First-principles data

W2MoSi6 (C2/m) by LDA (remark: doubtful: it includes the strain energy of another functional's geometry) → formation energy -0.48 eV per atom
cesium hexafluoroniobate (CsNbF6) (R-3, rhombohedral), (11-20) surface, 12.0-Å-thick slab by HSE06@PBE → theoretical band gap 8.08 eV
ordered Ga0.5Al0.5P (P3m1, trigonal), neutral vacant P site (next to 3 Al and 1 Ga), 36 atoms per supercell, pure elements as reference by PBE (remark: doubtful) → formation energy 3.91 eV
BeNi, (110) film, about 11 Å thick by PBE+SOC → density of states within about 0.2 eV of the Fermi level 0.417 states/eV per atom
SnSSe (P-3m1, trigonal) by PBE+D3(BJ) → theoretical widest gap near the Fermi level 0.783 eV, theoretical gap between filled and empty levels 0.783 eV; vs experiment: SnSSe (alloy, P-3m1): band gap 1.59 eV (nanostructure, diffuse reflectance)
rock-salt LuBi (Fm-3m), (001) surface, 15.3 Å film by PET-OMat-S (machine-learned potential) → surface energy 0.45 J/m²
MgCd2Zn3O6 (C2, monoclinic) by PBE → volume 13.7 Å³ per atom
tetrataenite (NiFe) by r2SCAN → volume 11.2 Å³ per atom; vs experiment: volume 11.49 Å³/atom (diffraction)
Hf2CN (P-3m1, trigonal), Bi dopant on a Hf site, site fraction 1/18 by MACE-MPA-0 (machine-learned potential) → substitution energy 6.80 eV
MoNbS4 (P-6m2), neutral S vacancy (next to 3 Nb), 24-atom cell by LDA → density of states within about 0.4 eV of the Fermi level 0.280 states/eV per atom
Hf4CN3(11-20) slab (R-3m, rhombohedral), 8.0-Å-thick slab by PBEsol → surface energy 3.28 J/m²
MoGe (P213, cubic) by PBEsol → density of states within about 0.2 eV of the Fermi level 0.730 states/eV per atom